DFT results

Compound & Space group & System & Functional & Remark & Result & lab value \\
\hline
Sr(NO$_{3}$)$_{2}$ (strontium dinitrate) & Pa-3 & - & HSE06 & - & static permittivity 6.4 & static permittivity = 5.17 (Sr(NO3)2 structure, polycrystal, 298 K) \\
Mo$_{2}$BC (molybdenum boron carbide) & Cmcm & - & B3LYP & - & bulk modulus 321 GPa & - \\
tetragonal pentamolybdenum trisilicide & - & - & PBE & - & energy of formation -0.40 eV/atom & formation enthalpy = -314 kJ/mol (at 298 K, by combustion calorimetry) \\
B1 rubidium fluoride & - & - & r2SCAN+rVV10 & without LO-TO splitting & top optical phonon 168 cm-1 & highest zone-centre phonon = 156 cm⁻¹ (far-infrared reflection) \\
CoGa2O4 & Imma & - & HSE06+D3 & - & static permittivity 10.1 & CoGa2O4 (spinel, Fd-3m): static permittivity = 9.2 (single crystal, 0.2-9.2 GHz) \\
AlB2-type scandium diboride & - & - & LDA & - & lattice constant a 3.099 Å; lattice constant c 3.456 Å & a = 3.146, c = 3.518 Å (hexagonal) \\
β-NaFeO2-type lithium indium disulfide & - & - & PBE+D3 & - & volume 22.2 Å³/atom & volume = 22.43 Å³/atom (diffraction) \\
wakefieldite (yttrium vanadate) & - & - & MS2 & - & volume 13.3 Å³/atom & volume = 13.28 Å³/atom (diffraction) \\
K$_{2}$Ce(PO$_{4}$)$_{2}$ & I4$_{1}$/amd & at the r²SCAN equilibrium geometry & PBE0 & - & calculated least direct gap 3.93 eV & K2Ce(PO4)2 (P21/c): band gap = 2.46 eV (optical absorption) \\
orthorhombic calcium silicon nitride & - & at the r²SCAN equilibrium geometry & LC-ωPBE & - & calculated band gap 10.09 eV & optical gap = 4.16 eV (orthorhombic, powder, diffuse reflection spectrum) \\
beta-triniobium octabromide & - & - & r2SCAN+D3 & without LO-TO splitting & top optical phonon 308 cm-1 & highest zone-centre phonon = 310 cm⁻¹ (300 K, polarized Raman scattering) \\
V & Im-3m & - & AM05 & - & lattice constant a 2.957 Å & a = 3.024 Å (A2, 298 K) \\
monoclinic dilithium carbonate & - & - & r2SCAN+D3 & - & static permittivity 5.3 & static permittivity = 4.9 (291 K, at 0.2 MHz) \\
γ-CuBr & F-43m & - & PET-MAD, harmonic, on a structure that the potential relaxed and DFT didn't & - & TO phonon at Γ 136 cm⁻¹ & zone-centre TO phonon = 127 cm⁻¹ \\
calcite-type iron(III) borate & - & structure optimized with r2SCAN+U & PBEsol with its own U and V & - & calculated band gap 3.09 eV & - \\
LiNbO3-type lithium metatantalate & - & at the r²SCAN equilibrium geometry & G₀W₀@r2SCAN, plus r2SCAN's shift by spin-orbit coupling & - & calculated band gap 5.77 eV & band gap = 4.8 eV (powder, UV-vis diffuse reflectance) \\
rock-salt vanadium(III) nitride & - & - & vdW-DF2 & - & volume 9.4 Å³/atom & volume = 8.79 Å³/atom (diffraction) \\
InAs (indium monoarsenide) & - & - & HSE06+D3 & of the electrons alone, at long wavelengths & refractive index 3.36; birefringence 0.000 & refractive index = 3.5 (at 4000 nm) \\
spinel cobalt(II,III) sulfide & - & - & HSE06+D3 & - & calculated band gap 1.64 eV & - \\
LaAgSb2 & P4/nmm & - & HSEsol & - & lattice constant a 4.349 Å; lattice constant c 10.853 Å & a = 4.391, c = 10.848 Å (tetragonal ZrCuSi2-type, powder XRD) \\
cubic caesium silver bismuth bromide & - & - & r²SCAN & the highest polar mode's & TO phonon at Γ 138 cm⁻¹ & - \\
AgTlCs$_{2}$Br$_{6}$ & Fm-3m & - & vdW-DF3-opt2 & - & lattice constant a 11.079 Å & a = 11.08 Å \\
inverse spinel cupric ferrite & Imma & - & HSE06+D3 & D3 may have made this false & net moment 0.14 μB/atom & CuFe2O4 (inverse spinel, Fd-3m): saturation moment per atom = 0.186 μB \\
cubic dithallium trioxide & - & - & r²SCAN & - & volume 14.9 Å³/atom & volume = 14.61 Å³/atom (diffraction) \\